{"compound": "In2SeBr4", "space_group": "#139", "method": "rev-vdW-DF2", "volume per atom [Å³ per atom]": 34.5}
{"compound": "InPd2Mn", "space_group": "#225", "method": "LAK", "magnetization M [μB per atom]": 1.09}
{"compound": "ZnCu2SiS2Se2", "space_group": "#42", "method": "DFT-LDA", "electron effective mass m* [m_e]": 0.14}
{"compound": "Zn2CdAl2", "space_group": "I4/mmm", "method": "GGA-PBEsol", "K0 [GPa]": 70}
{"compound": "Sr2CdI6", "space_group": "P-31m", "system": "at 3 GPa", "method": "MACE-MPA-0+D3(BJ) (machine-learned potential)", "remark": "without LO-TO splitting", "maximum zone-center phonon frequency (no LO-TO splitting) [cm-1]": 155}
{"compound": "ScLiI4", "space_group": "#10", "method": "HISS+SOC", "theoretical minimum direct band gap [eV]": 2.683}
{"compound": "monteponite (CdO)", "system": "+1.2% (001) biaxial strain", "method": "r²SCAN", "wavenumber of the lowest-lying optical phonon at the Brillouin zone centre (negative if imaginary) [cm-1]": 231.0}
{"compound": "ZrSi2CGe2", "space_group": "#44", "system": "+3% biaxial strain parallel to (100), zero out-of-plane strain", "method": "AM05", "N(E) within ~0.2 eV of EF [states/eV per atom]": 0.316}
{"compound": "Cu2Sb-type MnAlGe", "space_group": "P4/nmm", "system": "-2% biaxial strain in the (110) plane", "method": "HSE", "magnetization M [μB per atom]": 1.17, "expt.": "unstrained MnAlGe (Cu2Sb type, P4/nmm): saturation moment per atom 0.567 μB (spontaneous moment)"}
{"compound": "TaGe2", "space_group": "#139", "method": "HISS+SOC", "volume per atom [Å³ per atom]": 15.8, "expt.": "TaGe2 (P6222): volume 15.79 Å³/atom (diffraction)"}
{"compound": "LaGa6", "space_group": "P4/mmm", "method": "BLYP", "remark": "doubtful: it includes the strain energy of another functional's geometry", "enthalpy of formation [eV per atom]": -0.25}
{"compound": "MgScCu2Ga2", "space_group": "P-3m1", "method": "PET-OMAD-S (machine-learned potential)", "enthalpy of formation [eV per atom]": -0.39}
{"compound": "HfBe5", "space_group": "#191", "method": "optPBE-vdW", "N(E) within ~0.2 eV of EF [states/eV per atom]": 0.254, "Drude plasma energy ħω_p averaged over directions [eV]": 3.652, "unscreened plasma energy in the basal plane [eV]": 3.650, "unscreened plasma frequency along c [eV]": 3.658, "ρ × λ (directional average) [10⁻¹⁶ Ω m²]": 18.34, "basal-plane resistivity scaling figure of merit (ρ0λ) [10⁻¹⁶ Ω m²]": 17.25}
{"compound": "Zn3S2Se", "space_group": "#156", "system": "-1.5% (0001) biaxial strain", "method": "GGA-PBEsol", "cell length a [Å]": 3.796, "lattice constant c [Å]": 9.544, "density ρ [g/cm^3]": 4.729, "mean nearest-neighbor separation [Å]": 2.327, "min. Se–1NN distance [Å]": 2.387, "largest Se–ligand distance in the first coordination shell [Å]": 2.434}
{"compound": "BaCd3Se4", "space_group": "P63/mmc", "method": "r²SCAN", "enthalpy of formation [eV per atom]": -1.03}
{"compound": "Pd5CdAs", "space_group": "#123", "method": "PET-OMat-S (machine-learned potential)", "volume per atom [Å³ per atom]": 16.6}
{"compound": "Ti3Ge2Si4", "space_group": "#21", "method": "GGA-PBEsol", "enthalpy of formation [eV per atom]": -0.59}
{"compound": "HgCd5Se6", "space_group": "#156", "method": "r²SCAN", "enthalpy of formation [eV per atom]": -0.68}
{"compound": "Zn2RbBO3Cl2", "space_group": "#155", "method": "DD-RSH-CAM+SOC", "theoretical VBM–CBM gap [eV]": 8.64, "expt.": "optical gap 6.26 eV (UV absorption)"}
{"compound": "GaBNP", "space_group": "#156", "method": "PBEsol on HSE06 bands+SOC", "mobility of holes parallel to the basal plane at T = 300 K [cm² V⁻¹ s⁻¹]": 277.3, "hole mobility along the c axis at 300 K [cm² V⁻¹ s⁻¹]": 79.68, "hole mobility at 300 K averaged over directions in the strained plane [cm² V⁻¹ s⁻¹]": 178.5, "hole mobility perpendicular to the strained plane at 300 K [cm² V⁻¹ s⁻¹]": 277.3}
{"compound": "SnZnAu2Te4", "space_group": "#121", "method": "r²SCAN", "remark": "without LO-TO splitting", "maximum zone-center phonon frequency (no LO-TO splitting) [cm-1]": 180}
{"compound": "HgCd3S4", "space_group": "#215", "method": "AM05", "enthalpy of formation [eV per atom]": -0.53}
{"compound": "In3Al2AsSb4", "space_group": "R3m", "system": "-1% biaxial strain in the (10-10) plane", "method": "optB88-vdW", "theoretical VBM–CBM gap [eV]": 0.00}
{"compound": "Hg2Cd2MgSe5", "space_group": "#119", "method": "HSE", "theoretical minimum direct band gap [eV]": 0.939}
{"compound": "Ru2Ge3", "space_group": "#116", "system": "P = 6 GPa", "method": "HSE", "remark": "without LO-TO splitting", "maximum zone-center phonon frequency (no LO-TO splitting) [cm-1]": 355}
{"compound": "CaIn2S3O", "space_group": "Cm", "method": "GGA-PBEsol", "volume per atom [Å³ per atom]": 20.8}
{"compound": "BaPdCdGa", "space_group": "R3m", "system": "-2% uniaxial strain along [0001]", "method": "vdW-DF3-opt2", "volume per atom [Å³ per atom]": 25.8}
{"compound": "CuAuMnGeSe4", "space_group": "I-4", "method": "DFT-LDA", "remark": "doubtful: it includes the strain energy of another functional's geometry", "enthalpy of formation [eV per atom]": -0.07}
{"compound": "BiSbAlS4Br", "space_group": "Cm", "system": "-0.8% biaxial strain in the (001) plane", "method": "r2SCAN+D3(BJ)-ATM", "strain energy per atom [meV/atom]": 0.884, "⟨σ∥⟩ (tension positive) [GPa]": -0.751}
{"compound": "Ti3Te2", "space_group": "#139", "method": "rev-vdW-DF2", "remark": "doubtful: it includes the strain energy of another functional's geometry", "enthalpy of formation [eV per atom]": -0.52}
{"compound": "HfPt2Se4Te2", "space_group": "P-3m1", "method": "rVV10", "K0 [GPa]": 44}
{"compound": "Ca2Li2BrCl5", "space_group": "#1", "method": "r²SCAN", "wavenumber of the lowest-lying optical phonon at the Brillouin zone centre (negative if imaginary) [cm-1]": 59.30}